DFT results

Mg3P2 (P-3m1) was studied in PET-OMat-S (machine-learned potential), where its volume equals 20 Å3/atom. Measurements on Mg3P2 (Pn-3m) find a volume of 20.75 Å³/atom (diffraction).

Within r2SCAN, Lu2Zn17 (R-3m) is found to have a volume of 15 Å3/atom. In experiments on it, the volume is 15.85 Å³/atom (diffraction).

Within PBEsol, t-HfO2 is found to have a volume of 11 Å3/atom. When HfO2 (P21/c) is measured, the volume is 11.53 Å³/atom (diffraction).

RuNiGe2 (P2_1, #4) was studied in MACE-MPA-0 (machine-learned potential), where its volume equals 14 Å3/atom.

Within SevenNet-l3i5 (machine-learned potential), PbBi (P4/mmm, #123) is found to have a volume of 32 Å3/atom.

Sb3GaSe4Te2 (Cm, #8) was studied in r²SCAN+D3(BJ), where its volume equals 28 Å3/atom.

Within SevenNet-0 (machine-learned potential), HfZr2SnO8 (P-42m) is found to have a volume of 12 Å3/atom.

Within PBEsol, MgZnF4 (I4_1md, #109) is found to have a volume of 11 Å3/atom.